Calculated properties

W4Mo, film, in (100) orientation,, film thickness ~13 Å, {211}-oriented with respect to the parent cubic axes by GGA-PBEsol → density of states within about 0.2 eV of the Fermi level 0.724 states/eV per atom
(11-20) TaPbS2 surface (space group P6_3/mmc), slab thickness = 4.9 Å by GGA-PBE (remark: doubtful) → density of states within about 0.2 eV of the Fermi level 0.363 states/eV per atom
InAlO3 (space group R32), neutral In-on-Al antisite, 40-atom cell by GGA-PBE → mean outward shift of the defect site's first shell of neighbours 0.168 Å, largest shift of a host atom 0.231 Å
ZrS3 (space group P2_1/m) by PBE+D3(BJ) → density 3.843 g/cm³, mean distance to the nearest neighbour 2.338 Å, lattice constant a 5.084 Å, lattice constant b 3.609 Å, β of the conventional cell 97.02 °, mean distance from Zr to its 8 nearest neighbours 2.625 Å; vs observed: density = 3.66 g/cm³ (monoclinic, 298 K), a = 5.134, b = 3.636, c = 9.003 Å (powder XRD, on the paper's own axes)